In3PAs2 (P3m1) by GFN1-xTB (tight binding) -> bulk modulus 58 GPa
CdTe by PBEsol -> bulk modulus 41 GPa; vs measured: bulk modulus = 42 GPa (cubic ZnS type, mean cation polyhedral modulus, equals crystal's by symmetry)
2H-SiC (P63mc) by PBE+D4 -> bulk modulus 220 GPa; vs measured: SiC (β, F-43m): bulk modulus = 220 GPa
InP by GFN1-xTB (tight binding) -> bulk modulus 68 GPa; vs measured: bulk modulus = 71.1 GPa
NiPd (C2/m, #12) by EAM (force field) -> bulk modulus 155 GPa
TiTaNbCo9 (Amm2, #38) by SevenNet-0 (machine-learned potential) -> bulk modulus 203 GPa
Cd2ZnSeTe2 (P3m1, #156) by revPBE+D3(BJ) -> bulk modulus 49 GPa
MgZnGe2O6 (R3, #146) by rigid-ion Morse (force field) -> bulk modulus 189 GPa